Band gap: theory against experiment

### Ag2WO4 (Fd-3m)
| source | value | notes |
|---|---|---|
| experiment | 3.21 eV | powder, diffuse reflectance |
| DFT-PBEsol | 1.48 eV | calculated |
| HSE06@PBE | 3.23 eV | calculated |
| LDA+U | 1.42 eV | calculated |
| DFT-r2SCAN | 2.02 eV | calculated |

### UCo2 (Fd-3m)
| source | value | notes |
|---|---|---|
| experiment | 0 eV | a metal, no gap |
| DFT-r2SCAN | 0.00 eV | calculated |
| DFT (LDA) | 0.00 eV | calculated |
| PBEsol+SOC | 0.00 eV | calculated |
| optB86b-vdW | 0.00 eV | calculated |
| optPBE-vdW | 0.00 eV | calculated |
| OFR2 | 0.00 eV | calculated |
| DFT-PBEsol | 0.00 eV | calculated |

### UPtGa (P-62m)
| source | value | notes |
|---|---|---|
| experiment | 0 eV | ZrNiAl type, a metal, no gap |
| GAM | 0.00 eV | calculated |
| HISS | 0.00 eV | calculated |
| DFT-HSE06 | 0.00 eV | calculated |
| DFT (LDA) | 0.00 eV | calculated |
| DFT-PBEsol | 0.00 eV | calculated |
| SOGGA | 0.00 eV | calculated |
| PBEsol+SOC | 0.00 eV | calculated |
| DFT-r2SCAN | 0.00 eV | calculated |

### Sc3NiC4 (Immm)
| source | value | notes |
|---|---|---|
| experiment | 0 eV | a metal, no gap |
| MS-B86bl | 0.00 eV | calculated |
| DFT (LDA) | 0.00 eV | calculated |
| DFT-PBE | 0.00 eV | calculated |
| DFT-HSE06 | 0.00 eV | calculated |
| DFT-PBEsol | 0.00 eV | calculated |
| DFT-r2SCAN | 0.00 eV | calculated |
| PW91 | 0.00 eV | calculated |
| optB86b-vdW | 0.00 eV | calculated |